optPBE-vdW run on C2 N2 S3 [Pnma] (remark: doubtful) finished: hole effective mass mh* harmonically averaged over directions = 2.796 m_e
DFT (PBEsol) run on Co3 Fe2 Pt1 [P-3m1], -2.4% uniaxial strain along [0001] finished: DOS within ~0.2 eV of EF = 0.987 states/eV per atom, DOS spin polarization near EF = -47.24 %, largest local spin magnetic moment μ_spin = 2.636 μB, E(ε) − E(0) = 9.176 meV atom⁻¹, σ_uniaxial (tensile > 0) = -10.31 GPa
DFT (LDA) run on L12 Fe3Ga finished: formation enthalpy = -0.12 eV per atom
DFT (r2SCAN) run on Co1 Ge2 Ni2 W1 [P4mm] finished: DOS within ~0.2 eV of EF = 0.474 states/eV per atom, DOS spin polarization near EF = -43.31 %, largest local spin magnetic moment μ_spin = 1.858 μB
SevenNet-0 (machine-learned potential) run on YAgGa [C2/m] finished: atomic volume = 21.5 Å^3/atom
HSE06+D3 run on C5H13Cl3N2Zn [P2_1] finished: calculated band gap Eg = 6.64 eV
DFT (LDA) run on wurtzite HgSe [P63mc] finished: ΔE relative to the B1 phase = -60.24 meV atom⁻¹
SevenNet-l3i5 (machine-learned potential) run on Se4 Ta2 Te2 Zr1 [P3m1] (remark: doubtful: it includes the strain energy of another functional's geometry) finished: formation enthalpy = -0.78 eV per atom
hybrid DFT (HSE06) run on N4 Sn3 Y1 [P6_3/mmc] finished: lowest ω_opt(Γ) (< 0 if imaginary) = -56.38 cm^-1
MACE-MPA-0 (machine-learned potential) run on CrRu3 [Pmm2] finished: formation enthalpy = 0.02 eV per atom
rVV10 run on Fe2 Ga2 Se5 [P-3m1], on the lattice of Fe2Ga2S5 finished: net magnetic moment μ = 0.59 μ_B/atom
DFT (PBEsol) run on V2Pt3Zn [P4/mmm], -1.6% biaxial strain in the (110) plane finished: DOS within ~0.2 eV of EF = 0.590 states/eV per atom, E(ε) − E(0) = 8.324 meV atom⁻¹, half-trace of the in-plane stress tensor (compression negative) = -5.774 GPa
r2SCAN+D3(BJ) run on Si2H2Cl4 [P21/c], at 3 GPa (remark: without LO-TO splitting) finished: top zone-centre optical mode = 2341 cm^-1
DFT (r2SCAN) run on vacancy-ordered double perovskite Cs2PtI6 finished: unit-cell parameter a = 11.57 Å, volumetric mass density = 5.245 g/cc, average nearest-neighbor distance ⟨dNN⟩ = 3.010 Å, shortest bond length from Pt to its first coordination sphere = 2.701 Å, largest Pt–ligand distance in the first coordination shell = 2.701 Å; vs observed: a = 11.361 Å (diffraction)
PBEsol+SOC run on HfCr4Al3 [P4/mmm] finished: calculated band gap Eg = 0.00 eV
DFT (r2SCAN) run on Cd2 Ga1 Li1 Te4 [I-42m], on the lattice of LiCd2InTe4 finished: polycrystalline shear modulus in the Voigt-Reuss-Hill approximation = 14.58 GPa, isotropic Young's modulus in the Voigt–Reuss–Hill (VRH) scheme = 37.27 GPa, C11 = 39.66 GPa, C12 = 20.40 GPa, C13 = 22.36 GPa
PET-MAD-S 1.6 (machine-learned potential) run on RbF5 [I41/amd] (remark: doubtful: it relaxed to a cell whose proportions differ from the given one's by over 8%) finished: atomic volume = 17.6 Å^3/atom
hybrid DFT (HSE06) run on Co3Si [Cmcm] (remark: doubtful: it relaxed to a cell whose proportions differ from the given one's by over 8%) finished: formation enthalpy = -0.36 eV per atom
DFT (PBEsol) run on Pd6In [R-3] finished: atomic volume = 15.3 Å^3/atom
DFT (r2SCAN) run on Se7 Ta1 Y3 [Cmcm] finished: formation enthalpy = -1.63 eV per atom
DFT (r2SCAN) run on C1 Cr2 Sc2 Si2 [C2/m], at 8 GPa finished: DOS within ~0.2 eV of EF = 0.324 states/eV per atom
DFT (PBEsol) run on Mg1 O6 W1 Zn2 [P2_1/c] (remark: doubtful) finished: effective mass of electrons = 1.02 m_e
PET-OMat-S (machine-learned potential) run on Sr4Pd2Au [R-3m], R-3m order with 50% unlike pairs finished: relative energy vs. the R-3m ordering with 100% heteroatomic pairs = -4.545 meV atom⁻¹
DFT (r2SCAN) run on Ag1 H1 [P6_3mc] finished: atomic volume = 11.3 Å^3/atom
PBEsol+SOC run on Fe2 Ni1 Sn3 [Cmmm] finished: DOS within ~0.2 eV of EF = 0.738 states/eV per atom, largest local spin magnetic moment μ_spin = 1.715 μB, magnitude of the largest atomic orbital magnetic moment = 0.075 μB
hybrid DFT (HSE06) run on 87R-SiC [R3m], +1.2% biaxial strain in the (11-20) plane finished: calculated lowest direct band-gap energy E_dir = 4.033 eV, E(ε) − E(0) = 5.294 meV atom⁻¹, half-trace of the in-plane stress tensor (compression negative) = 6.762 GPa; vs observed: unstrained SiC (3C, F-43m): smallest direct gap 6.0 eV (298 K)
PET-OMAD-S (machine-learned potential) run on Ag3 As2 Na3 [R-3m], +3.6% uniaxial strain along [1-100], other dimensions held finished: E(ε) − E(0) = 4.910 meV atom⁻¹, σ_uniaxial (tensile > 0) = 1.807 GPa
rev-vdW-DF2 run on Br3 Cl1 V1 [Pmn2_1], at 1.5 GPa finished: net magnetic moment μ = 0.20 μ_B/atom
DFT (PBEsol) run on Pt1 Ru1 [Pmma] finished: calculated band gap Eg = 0.00 eV
DFT (r2SCAN) run on F2 Se1 Th1 [Pmmn] finished: volumetric mass density = 8.349 g/cc, average nearest-neighbor distance ⟨dNN⟩ = 2.590 Å, unit-cell parameter a = 4.157 Å, cell parameter along the b axis = 5.463 Å, lattice parameter c = 6.114 Å, average of the 16 shortest interatomic distances from the Se site = 3.275 Å
hybrid DFT (HSE06) run on Ag2 Cu1 Nb1 S3 Te1 [Cc] finished: atomic volume = 26.9 Å^3/atom
SCAN0 run on C1 O1 Te1 [R3m], +1% uniaxial strain along [11-20] finished: calculated band gap Eg = 4.85 eV